Simulation summary

We ran DFT-r2SCAN on ZrNb5N6 (R32) (+3% biaxial strain in the (10-10) plane) and found that its mean in-plane normal stress in the tension-positive convention is 17.72 GPa. When MnFeTe$_2$ (P$\bar{3}$m1) (-1% equibiaxial strain in (0001)) is calculated with DFT-PBEsol, the cell parameter a is 4.029 Å, the c-axis length is 5.256 Å, the crystallographic density D$_x$ is 8.223 g/cm3, the average nearest-neighbor distance is 2.616 Å, the shortest bond length from Mn to its first coordination sphere is 2.628 Å and the maximum distance from Mn to its first-shell neighbors is 2.737 Å. When HfVO$_4$ (P$\bar{4}$2$_1$m) (nonmagnetic calculation) is calculated with TPSS (remark: doubtful: it includes the strain energy of another functional's geometry), the energy difference E − E$_{FM}$ (reference initialized as FM) is 221.7 meV per V atom. We ran DFT-PBE on RuNiSi$_2$ (P4/mmm) (1.5 GPa) (remark: without LO-TO splitting) and found that its ω$_{max}$(Γ) is 437 cm-1. We ran PET-MAD-S 1.6 (machine-learned potential) on TaRu$_{11}$ (R32) (remark: without LO-TO splitting) and found that its ω$_{max}$(Γ) is 233 cm-1. We ran PW91 on VCr$_3$Si$_4$ (R3) and found that its DOS near E$_F$ (about ±0.2 eV) is 0.951 states/eV per atom. When Cu$_2$GaAlO$_4$ (Pnnm) (-4.5% equibiaxial strain in (001)) is calculated with DFT-PBEsol, the calculated VBM–CBM gap is 1.88 eV. As measured, unstrained CuAl0.5Ga0.5O2 (alloy, R-3m) has a band gap of 2.84 eV (optical absorption). When Ga4TeSeS2 (P3m1) (-1% biaxial strain in the (0001) plane) is calculated with DFT (LDA), the cell volume per atom is 23.3 Å^3/atom. We ran GW (G0W0 from LDA) on cubic STO (Pm$\bar{3}$m) (+2.4% [110] uniaxial strain, lateral dimensions fixed) and found that its calculated minimum direct band gap is 3.598 eV. Experimentally, unstrained SrTiO3 (cubic perovskite, Pm-3m) has a smallest direct gap of 3.75 eV (Γ-Γ). When W$_4$ZrN$_5$ (I4/m) (3 GPa) is calculated with DFT-PBE, the DOS near E$_F$ (about ±0.2 eV) is 0.349 states/eV per atom. When an isolated sheet of gallium(II) selenide (GaSe) is calculated with DFT-r2SCAN, the EA is 3.58 eV. We ran DFT-PBE on MgScSe$_2$I (I$\bar{4}$m2) and found that its lowest optical-branch frequency at the BZ center (negative for an imaginary mode) is 18.15 cm-1. We ran PW91 on GeSc2Te4 (Cccm) (remark: doubtful: it includes the strain energy of another functional's geometry) and found that its energy relative to the I$\bar{4}$m2 ordering is 11.08 meV per atom. We ran DFT-PBE on MgZnO2 (R3m) and found that its ε(0) is 7.8. We ran RPBE+D3 on MgZnNBr (R3m) (at 0.5 GPa) and found that its calculated VBM–CBM gap is 1.06 eV. When PdNi (R-3m) is calculated with r²SCAN+rVV10, the DOS near E$_F$ (about ±0.2 eV) is 0.651 states/eV per atom, the mean carrier speed at the Fermi energy is 4.717 10⁵ m/s, the spin polarization near E$_F$ is -58.00 % and the maximum local spin moment is 0.940 μ_B.